First-principles data

Within rigid-ion Morse (force field), strontium zinc oxide (SrZn2O3) (Immm) is found to have a volume of 12.1 Å3/atom.

MgGa2HfO6 (R3) was studied in WC, where its volume equals 10.7 Å3/atom.

Within MACE-MPA-0 (machine-learned potential), lanthanum copper silicide (LaCu3Si) (P4mm) (remark: without LO-TO splitting) is found to have a highest-frequency Γ mode without LO–TO splitting of 302 1/cm.

Measurements on Ge1 O4 Zr1 (I41/a) at ambient pressure find a volume of 10.41 Å³/atom (diffraction). Within PET-OMAD-S (machine-learned potential), Ge1 O4 Zr1 (I4_1/a) (at p = 10 GPa) is found to have a volume of 10.0 Å3/atom.

lithium niobium osmium germanide (LiNbOsGe) (F-43m) was studied in PBEsol, where its volume equals 14.1 Å3/atom.

Within GFN1-xTB (tight binding), Cu3AgBr4 (P-43m) is found to have a hole effective mass (harmonic mean over directions) of 2.324 m_e, an isotropic shear modulus μ (Hill approximation) of 9.04 GPa, a Young's modulus E in the Hill approximation of 25.51 GPa, a highest phonon frequency at q = 0 for the cell used in the calculation of 179.8 1/cm, a CuBr–AgBr mixing energy (F-43m endmembers as reference) of -8.311 meV per atom and a Poisson's ratio (Hill) of 0.411.

Within HSE06, SrPb2Bi intermetallic (P4/mmm) ((110) plane strained biaxially by -1.6%) is found to have a density of electronic states g(E) within roughly 0.2 eV on either side of the Fermi level of 0.514 states/eV per atom, a mean Fermi velocity ⟨vF⟩ of 6.513 10⁵ m/s, an elastic strain energy of 3.611 meV per atom and an average in-plane stress (tensile positive) of -1.160 GPa.

ZrHf2Ru3 intermetallic (P4/mmm) was studied in r2SCAN, where its electrical resistivity at 300 K equals 6.2 μΩ·cm.

Ta3W2Ru intermetallic (P4/mmm) was studied in vdW-DF-C09, where its calculated E_gap equals 0.00 eV.

Within LDA, Ge1 Mg1 S3 (R-3) is found to have a hole effective mass (harmonic mean over directions) of 0.653 m_e.

palladium tin selenide (PdSnSe2) (R-3m) was studied in LDA, where its density of electronic states g(E) within roughly 0.2 eV on either side of the Fermi level equals 0.581 states/eV per atom and its mean Fermi velocity ⟨vF⟩ equals 7.080 10⁵ m/s.

magnesium cadmium zinc selenide (MgCdZn2Se4) (P3m1) was studied in r2SCAN, where its average electron effective mass equals 0.14 m_e.

vanadium aluminum carbide (V2AlC) (R3m) was studied in PBEsol, where its volume equals 11.7 Å3/atom.

sodium mercury gallium sulfide (NaHg2GaS4) (I-42m) was studied in PBEsol, where its lowest zone-center optical phonon frequency (negative if imaginary) equals 21.48 1/cm.

BaSrMg4Ag6 (P6/mmm) was studied in PBEsol, where its incompressibility equals 51 GPa.

As2 Mg4 O1 (I4/mmm) was studied in LDA, where its isotropic shear modulus μ (Hill approximation) equals 51.97 GPa, its Young's modulus E in the Hill approximation equals 129.4 GPa, its elastic modulus C11 equals 166.0 GPa, its elastic modulus C12 equals 29.05 GPa and its elastic modulus C13 equals 55.31 GPa.

cadmium lead selenide (CdPbSe2) (P4/mmm) was studied in rVV10 (remark: without LO-TO splitting), where its highest-frequency Γ mode without LO–TO splitting equals 118 1/cm.

Experimentally, unstrained W (β, Pm-3n) has a band gap of 0 eV (a metal, no gap). Within PBEsol, A15 W (uniaxial strain ∥ [110]: +1%) is found to have a calculated E_gap of 0.00 eV.

Within r2SCAN, Na2 O7 P2 Pt2 S1 (Cm) (remark: doubtful: the cell and its end members may not have kept one structure) is found to have a NaPtPS4–NaPtPO4 mixing energy (I4/mcm endmembers as reference) of 16.93 meV per atom.

InBi intermetallic (P4/nmm) was studied in HSE06, where its calculated E_gap equals 0.00 eV.

magnesium zinc thallium fluoride (MgZnTl2F6) (Fm-3m) was studied in N12, where its average high-frequency dielectric constant equals 3.080, its directionally averaged long-wavelength refractive index equals 1.755 and its birefringence Δn (ne − no) equals 0.000.

Sr2Pd intermetallic (Fm-3m) was studied in HSE06, where its calculated E_gap equals 0.00 eV.

Mg3Zr2TiPd6 intermetallic (Immm) was studied in EAM (force field), where its isotropic shear modulus μ (Hill approximation) equals 33.16 GPa, its Young's modulus E in the Hill approximation equals 92.16 GPa, its highest phonon frequency at q = 0 for the cell used in the calculation equals 319.1 1/cm, its MgZrPd2–MgTiPd2 mixing energy (Fm-3m endmembers as reference) equals -9.115 meV per atom, its Poisson's ratio (Hill) equals 0.390 and its vL (polycrystal) equals 5.019 km/s.

Within HSE06, calcium iridium ruthenium silicide (CaIrRuSi2) (I-4m2) is found to have an incompressibility of 139 GPa.

In experiments on unstrained MgGeO3 (C2/c), the volume is 10.88 Å³/atom (293 K, diffraction). Within CHGNet 0.3.0 (machine-learned potential), post-perovskite MgGeO3 (Cmcm) (+1% biaxial strain in the (100) plane) is found to have a volume of 9.7 Å3/atom.

lithium beryllium phosphide (LiBeP) (P6_3/mmc) was studied in r2SCAN (remark: doubtful), where its κL along the c axis at 300 K equals 1.964 W/m-K.

Pb3CdSTe3 (R3m) was studied in PBE0, where its volume equals 30.7 Å3/atom.

Within r2SCAN+SOC, sodium scandium indium iodide (Na2ScInI6) (R3) (remark: doubtful) is found to have a hole effective mass (harmonic mean over directions) of 1.296 m_e.

ZrTa2Rh9 intermetallic (P-3m1) was studied in mBEEF, where its density of electronic states g(E) within roughly 0.4 eV on either side of the Fermi level equals 0.545 states/eV per atom and its TaRh3–ZrRh3 mixing energy (Pm-3m endmembers as reference) equals -7.131 meV per atom.

V4Ni intermetallic (C2/m) ((001) plane strained biaxially by -3%) was studied in MEAM (force field), where its volume equals 12.6 Å3/atom.

Within PET-OMat-S (machine-learned potential), CdHgZn2Se4 (P3m1) (at 2 GPa) (remark: without LO-TO splitting) is found to have a highest-frequency Γ mode without LO–TO splitting of 224 1/cm.

Pb4 S3 Se5 (Cm) was studied in r2SCAN, where its enthalpy of formation equals -0.11 eV per atom.